Computed values

At the TASK level, orthorhombic Br2I2Pt in Cmmm, #65 shows a calculated band-gap energy of 0.67 eV.
According to r2SCAN+rVV10, molybdenum(VI) oxide-II (-1% biaxial strain in the (001) plane) has a calculated Eg^dir of 2.977 eV. In experiments on MoO3 (orthorhombic alpha-MoO3, Pnma), the smallest direct gap is 3.2 eV (nanostructure, diffuse reflectance spectroscopy).
At the rev-vdW-DF2 level, trigonal Hf4S9TeZr in P3m1, #156 (+1% biaxial strain in the (0001) plane) shows an average DOS within approximately ±0.4 eV of the Fermi level of 0.197 states/eV per atom, an E(ε) − E(0) of 2.060 meV per atom and an average in-plane stress (tensile positive) of 1.405 GPa.
According to DFT (LDA), orthorhombic carbon ditelluride (CTe2) in Pbcn, #60 (at 1 GPa) has an electron band mass of 0.53 m_0.
According to DFT-PBEsol, orthorhombic Ca4SSe3 in Cmmm, #65 has an atomic volume of 24.6 Å³ per atom.
At the DFT (LDA) level, stillwellite-type lead borophosphate shows a formation energy per atom of -2.46 eV atom⁻¹.
At the PET-OMat-S (machine-learned potential) level, Bi2SbTe4 in Imma shows an atomic volume of 36.0 Å³ per atom.
According to HSE03, γ′-trinickel aluminide has a c44 of 132.3 GPa, a largest on-site spin moment of 0.530 Bohr magnetons, an isotropic Poisson ratio (VRH) of 0.297, a longitudinal sound velocity vl (polycrystalline) of 6.193 km s⁻¹, a transverse elastic wave velocity in the polycrystal of 3.330 km s⁻¹ and a Debye temperature derived from elastic moduli of 495.6 K. When it is measured, the C44 is 125.1 GPa (single crystal, 300 K), the ordered moment is 0.075 μB (cubic Cu3Au type (L1_2), for Ni, magnetisation), the Poisson's ratio is 0.308 (γ', polycrystalline average) and the Debye temperature is 462 K (from elastic constants, from measured elastic constants).
At the DFT-r2SCAN level, La3Ni2 in I4/mmm shows a formation energy per atom of -0.16 eV atom⁻¹.
At the DFT-PBEsol level, orthorhombic silver copper sulfide (AgCuS) in Cmcm, #63 (-3% biaxial strain in the (001) plane, other dimensions held) (remark: without LO-TO splitting) shows a highest-frequency Γ mode without LO–TO splitting of 348 cm⁻¹.
According to MACE-MPA-0 (machine-learned potential), rhombohedral C4HfPZr7 in R3m, #160 has an atomic volume of 17.2 Å³ per atom.
According to DFT-PBEsol, Mg6Pd8ZnCd in Cmmm has an average DOS within approximately ±0.4 eV of the Fermi level of 0.275 states/eV per atom.
At the DFT-PBEsol level, monoclinic CuS4W in P2/c, #13 shows a formation energy per atom of -0.29 eV atom⁻¹.
At the rev-vdW-DF2 level, trigonal GaInSe2 in P3m1, #156 shows a bulk modulus B of 27 GPa.
At the PET-MAD-S 1.6 (machine-learned potential) level, trigonal C4GeSi3 in P3m1, #156 shows an E_rel (reference: Cm ordering, 42% unlike pairs) of 4.045 meV per atom.
At the DFT-r2SCAN level, tetragonal BiIn4Se3 in I4/mmm, #139 shows a density of 7.073 g/cm³, a mean nearest-neighbor separation of 2.922 angstrom, a lattice parameter along the a axis of 5.997 angstrom, a lattice parameter c of 11.82 angstrom and a mean bond length between the Se site and its 6 nearest neighbours of 2.973 angstrom.